Within optB88-vdW, BaSrHfTiO6 [F-43m] (at 5 GPa) is found to have a V/N of 13 Å³/atom. W3Mo [R-3m] (+2% biaxial strain in the (0001) plane) was studied in DFT (r2SCAN), where its perpendicular strain ε<sub>⊥</sub> along the (0001) normal equals -1.555 %. As measured, Si3N4 (P63) has a formation enthalpy of -828 kJ/mol (powder, 298.15 K, fluorine combustion calorimetry). Within PET-OMAD-S (machine-learned potential), willemite-II Si3N4 [I-43d] is found to have a ΔE<sub>f</sub> of -1.2 eV per atom. barium manganese arsenide (BaMn<sub>2</sub>As<sub>2</sub>) [I4/mmm, #139] (ε<sub>biax</sub> = +3% in the (110) plane) was studied in SevenNet-0 (machine-learned potential), where its V/N equals 22 Å³/atom. LaIn<sub>2</sub>N<sub>3</sub> [P-3m1, #164] was studied in DFT (PBE), where its V/N equals 15 Å³/atom. Within DFT (r2SCAN), AgNdO<sub>2</sub> [I4<sub>1</sub>/amd, #141] is found to have a V/N of 16 Å³/atom. Within r²SCAN+rVV10, SbGaAl<sub>6</sub>N<sub>8</sub> [Pm, #6] is found to have a D(E) averaged from about 0.4 eV below to about 0.4 eV above E<sub>F</sub> of 0.061 states/eV per atom. Within AM05, In<sub>2</sub>GaAlAs<sub>4</sub> [P-42m, #111] is found to have a Voigt–Reuss–Hill shear modulus of 33.39 GPa, a Young's modulus (Voigt–Reuss–Hill average) of 84.64 GPa, an elastic stiffness constant C<sub>11</sub> of 91.17 GPa, an elastic stiffness constant C<sub>12</sub> of 45.13 GPa and an elastic stiffness constant C<sub>13</sub> of 45.47 GPa. Within DFT (PBE), ZrCu<sub>2</sub>Ag [Fm-3m, #225] is found to have a V/N of 16 Å³/atom. In experiments on unstrained SrTiO3 (Pm-3m), the volume is 11.85 Å³/atom (diffraction). strontium titanate (SrTiO<sub>3</sub>) [P4mm, #99] (ε<sub>biax</sub> = +0.8% in the (001) plane) was studied in rigid-ion Morse (force field), where its V/N equals 12 Å³/atom. K3ClI2 [P-3m1] (-1.2% biaxial strain in the (11-20) plane) was studied in DFT (PBEsol) (remark: without LO-TO splitting), where its highest optical phonon frequency at Γ equals 153 1/cm. Within DFT-LDA, Te<sub>2</sub>MoO<sub>9</sub> [P4/mmm, #123] (remark: doubtful) is found to have a ΔE<sub>f</sub> of -1.5 eV per atom. MgZn<sub>2</sub>O<sub>3</sub> [Cmc2<sub>1</sub>, #36] (ordering with Cmc21 symmetry, 56% of pairs unlike) was studied in DFT (PBE), where its ΔE<sub>f</sub> equals -1.9 eV per atom. Zr<sub>9</sub>Co<sub>2</sub>As<sub>4</sub> [P4/mbm, #127] was studied in DFT (PBE), where its ΔE<sub>f</sub> equals -0.8 eV per atom. Within WC, Cu2V4O11 [C2/m] (remark: doubtful: the gap is so narrow that the bands may be crossed or inverted) is found to have a calculated electronic band gap of 0.0 eV. In experiments on RuAs2 (Pnnm), the optical gap is 0.8 eV (powder, 295 K, approximate, diffuse reflectance). marcasite-type ruthenium diarsenide [Pnnm, #58] was studied in HSE06@PBE, where its calculated electronic band gap equals 0.9 eV. TaW<sub>2</sub>MoN<sub>4</sub> [P3m1, #156] was studied in PET-OMAD-S (machine-learned potential), where its ΔE<sub>f</sub> equals -0.4 eV per atom. Sn<sub>2</sub>SSe<sub>3</sub> [P-3m1, #164] (ordering with P-3m1 symmetry, 12% of pairs unlike) was studied in PBEsol+D3(BJ) (remark: doubtful: it relaxed to a cell whose proportions differ from the given one's by over 8%), where its configurational energy (P3m1 ordering taken as zero) equals -0.274 meV/atom. Within MACE-MPA-0 (machine-learned potential), RuCoGeAl [P4mm, #99] is found to have a V/N of 13 Å³/atom. tetragonal NbZrHfVO8 [I-4] (P = 6 GPa) was studied in r²SCAN+D3(BJ), where its magnetization M equals 0.2 μ_B/atom. When SnS2 (P-3m1) is measured, the bulk modulus is 27.9 GPa. SnS2 [I-42d] was studied in MACE-MPA-0 (machine-learned potential), where its B<sub>0</sub> equals 11 GPa. Within Stillinger-Weber (force field), CdZnSSe [R3m, #160] (ε<sub>biax</sub> = +1% in the (0001) plane) is found to have an energy relative to the unstrained structure of 2.052 meV/atom and a mean in-plane normal stress in the tension-positive convention of 1.378 GPa. RuPdZnPb [P4mm] was studied in PET-MAD-S 1.6 (machine-learned potential), where its V/N equals 16 Å³/atom. Measurements on unstrained Sb2SeTe2 (rhombohedral tetradymite-type, R-3m) find a highest zone-centre phonon of 168 cm⁻¹ (300 K, polarised micro-Raman). Within PBE+D3(BJ), tetradymite-type Sb<sub>2</sub>SeTe<sub>2</sub> (ε<sub>biax</sub> = +0.8% in the (0001) plane) (remark: without LO-TO splitting) is found to have a highest optical phonon frequency at Γ of 177 1/cm.